Benchmark for Na2CuP (Cmcm)

Volume: measured: 20.05 Å³/atom (diffraction) | calculated: PBE 19.96 Å³/atom; r2SCAN+rVV10 19.11 Å³/atom; HSEsol 19.25 Å³/atom; PET-MAD-S 1.6 (machine-learned potential) 19.3 Å³/atom; optB86b-vdW 19.41 Å³/atom; r2SCAN 19.39 Å³/atom; rev-vdW-DF2 19.48 Å³/atom; HSE06 19.75 Å³/atom; PBEsol 19.24 Å³/atom; PET-OMat-S (machine-learned potential) 19.81 Å³/atom